Calculated properties

With PBEsol, we obtain for GeSnSSe (R3m) a volume of 22.8 Å³ per atom.

With PBE, we obtain for Heusler MnNi<sub>2</sub>Ge (Fm-3m, cubic) (at 10 gigapascals) a volume of 11.6 Å³ per atom.

With PBEsol, we obtain for HfTi<sub>2</sub>C<sub>2</sub>N (P-3m1, trigonal) a volume of 10.5 Å³ per atom.

Calculations on InHF<sub>2</sub> (P4/mmm, tetragonal) with SevenNet-l3i5 (machine-learned potential) yield a volume of 17.9 Å³ per atom.

With LDA, we obtain for PtNiGeSi (Pm, monoclinic) (at 2.5 gigapascals) a volume of 13.6 Å³ per atom.

With PBE+D3(BJ), we obtain for NbPBr (P-6m2, hexagonal) (ε<sub>biax</sub> = -0.5% in the (0001) plane) a volume of 19.5 Å³ per atom.

With rigid-ion Morse (force field), we obtain for MgZr<sub>2</sub>O<sub>5</sub> (Cmcm, orthorhombic) a volume of 13.8 Å³ per atom.

Calculations on Pb<sub>2</sub>NCl (R-3m, rhombohedral) with PBE yield a volume of 23.1 Å³ per atom.

Calculations on NiFe<sub>2</sub>Co (I4/mmm, tetragonal) with MACE-MPA-0 (machine-learned potential) yield a volume of 11.5 Å³ per atom.

Calculations on BaFe<sub>2</sub>SnO<sub>6</sub> (R3, rhombohedral) with rigid-ion Morse (force field) yield a volume of 12.2 Å³ per atom.

With PET-OMAD-S+D3(BJ) (machine-learned potential), we obtain for cubic cadmium(II) telluride (+0.5% [111] uniaxial strain) a volume of 33.0 Å³ per atom. In experiments on unstrained CdTe (F-43m), the volume is 34.01 Å³/atom (diffraction).

Calculations on PbSn2C3 (P3m1) with r²SCAN yield a volume of 16.9 Å³ per atom.

With PBE, we obtain for IrCoNiSi<sub>6</sub> (I4mm, tetragonal) (ε<sub>biax</sub> = -3% in the (001) plane) a volume of 13.7 Å³ per atom.

Calculations on ReO3-type tungstia (ε<sub>biax</sub> = -0.75% in the (001) plane) with PBEsol yield a volume of 13.5 Å³ per atom. In the lab, unstrained WO3 (P21/c) shows a volume of 13.22 Å³/atom (diffraction).

With PBEsol, we obtain for NaAgAl2S4 (C2/m) (at 1 GPa) a volume of 17.1 Å³ per atom.

Calculations on KBiO<sub>2</sub> (R-3m, rhombohedral) with PBE yield a volume of 17.9 Å³ per atom. Experimentally, KBiO2 (C2/c) has a volume of 18.92 Å³/atom (diffraction).

With PBEsol, we obtain for ZrHfO4 (P4/mmm) (at 10 GPa) a volume of 10.4 Å³ per atom.

Calculations on Al<sub>3</sub>PSb<sub>2</sub> (I4/mmm, tetragonal) with PBE yield a volume of 21.5 Å³ per atom.

With PBE, we obtain for Ge<sub>3</sub>C (P-4m2, tetragonal) a volume of 17.6 Å³ per atom.

With CHGNet 0.3.0 (machine-learned potential), we obtain for Ga<sub>3</sub>AlSb<sub>3</sub>As (Amm2, orthorhombic) (ε<sub>biax</sub> = +1.2% in the (001) plane) a volume of 28.2 Å³ per atom.

Calculations on Hf<sub>2</sub>Zr<sub>3</sub>Ti<sub>3</sub>Si<sub>8</sub> (Pmm2, orthorhombic) (at 3 gigapascals) with PET-MAD-S 1.6 (machine-learned potential) yield a volume of 16.5 Å³ per atom.

Calculations on silicon monophosphide (C2/m, monoclinic) with rVV10 yield a volume of 20.9 Å³ per atom. In the lab, SiP (Cmc21) shows a volume of 20.64 Å³/atom (293 K, diffraction).

Calculations on PtNi<sub>3</sub>Si<sub>4</sub> (Pm, monoclinic) (ε<sub>biax</sub> = +1% in the (001) plane) with PBE yield a volume of 13.2 Å³ per atom.

Calculations on AsSb3SeTe5 (Cm) with LDA yield a volume of 29.3 Å³ per atom.

With r²SCAN, we obtain for hexagonal lanthanum trichloride (at 2 gigapascals) a volume of 25.5 Å³ per atom.

With PBE, we obtain for hafnium(IV) oxide (Pca2<sub>1</sub>, orthorhombic) (+2% [100] uniaxial strain) a volume of 11.4 Å³ per atom. As measured, unstrained HfO2 (P21/c) has a volume of 11.53 Å³/atom (diffraction).

With PET-OMAD-S (machine-learned potential), we obtain for V<sub>6</sub>BiN<sub>2</sub> (P312, trigonal) a volume of 13.4 Å³ per atom.

With PBEsol, we obtain for SnSiO<sub>4</sub> (Pc, monoclinic) (ε<sub>biax</sub> = +1% in the (001) plane) a volume of 15.4 Å³ per atom.

With MACE-MPA-0 (machine-learned potential), we obtain for Hf<sub>3</sub>Ti<sub>2</sub>MoN<sub>6</sub> (Pm, monoclinic) (ε<sub>biax</sub> = -0.8% in the (010) plane) a volume of 10.7 Å³ per atom.

With CHGNet 0.3.0 (machine-learned potential), we obtain for PbSnS2 (R-3m) a volume of 26.1 Å³ per atom.

Calculations on Mg<sub>3</sub>PAs (Pmm2, orthorhombic) (ε<sub>biax</sub> = +1% in the (001) plane) with PET-OMat-S (machine-learned potential) yield a volume of 23.6 Å³ per atom.

With PBE, we obtain for TiV2NbO8 (Pmmm) (-1.6% uniaxial strain along [100]) a volume of 10.7 Å³ per atom.